| Crystal | Symmetry | Case | Method | Remark | Formation enthalpy [eV/atom] | lab value |
|---|---|---|---|---|---|---|
| In2AlGaO6 | R3 | - | MACE-MPA-0 (machine-learned potential) | - | -2.09 | - |
| Ba2ZrTiO6 | Fm-3m | - | GGA-PBEsol | - | -3.34 | - |
| HfZrC2 | R-3m | - | GGA-PBEsol | - | -0.97 | - |
| PdPb2 | I4/mcm | - | PET-OMat-S (machine-learned potential) | - | -0.20 | - |
| MgCdSe2 | P3m1 | - | GGA-PBE | - | -0.94 | - |
| HgZnTe2 | R3m | - | PBE+D3(BJ) | doubtful: it includes the strain energy of another functional's geometry | -0.20 | - |
| ScSbSeTe2 | R3m | 2D form, 1-layer slab | PET-OMat-S (machine-learned potential) | doubtful: it includes the strain energy of another functional's geometry | -0.73 | - |
| SnPtS4 | - | sheet | WC | doubtful: it includes the strain energy of another functional's geometry | -0.48 | - |
| copper diphosphide | P21/c | - | GGA-PBE | doubtful: it includes the strain energy of another functional's geometry | -0.14 | formation enthalpy -29 kcal/mol, or -0.419 eV/atom (298 K) |
| PtNi3Ge2Si2 | Amm2 | - | GGA-PBEsol | doubtful: it includes the strain energy of another functional's geometry | -0.40 | - |
| Sc2AlN3 | Cmc21 | - | PET-OMat-S (machine-learned potential) | - | -1.64 | - |
| Mg3NiF8 | P2/m | - | MS2 | doubtful: it includes the strain energy of another functional's geometry | -3.08 | - |
| Li9Ge4 | P63/mmc | - | PET-OMat-S (machine-learned potential) | - | -0.35 | - |
| ZrTe2 | P-3m1 | - | PET-MAD-S 1.6 (machine-learned potential) | doubtful: it includes the strain energy of another functional's geometry | -1.04 | formation enthalpy -294.1 kJ/mol (powder, 298.15 K, fluorine combustion calorimetry) |
| ZrTiSi2 | P21/m | - | DFT-LDA | doubtful: it includes the strain energy of another functional's geometry | -0.89 | - |
| Hf2ZrW3N6 | P-6 | - | GGA-PBEsol | - | -1.26 | - |
| CrSi2 | P6422 | - | GGA-PBEsol | doubtful: it includes the strain energy of another functional's geometry | -0.45 | formation enthalpy -23.1 kcal/mol, or -0.334 eV/atom (298 K) |
| Ga2TeSe | P3m1 | 2D form, 1-layer slab | PBE+D3(BJ) | - | -0.35 | - |
| TaNbSb2 | Imm2 | - | MACE-MPA-0 (machine-learned potential) | - | -0.01 | - |
| Pb2SnSe3 | P-3m1 | - | r²SCAN | - | -0.59 | - |
| Rh2O3(II)-type diindium trioxide | - | - | PBE+D3(BJ) | doubtful: it includes the strain energy of another functional's geometry | -1.60 | In2O3 (Ia-3): formation enthalpy -222.47 kcal/mol (298 K) |
| HfNb5N6 | P-6m2 | - | GGA-PBE | - | -1.22 | - |
| calcium subnitride | R-3m | - | PET-OMAD-S (machine-learned potential) | - | -0.84 | - |
| Li2Ga2Te3Se | Fmm2 | - | r2SCAN+rVV10 | doubtful: it includes the strain energy of another functional's geometry | -0.77 | - |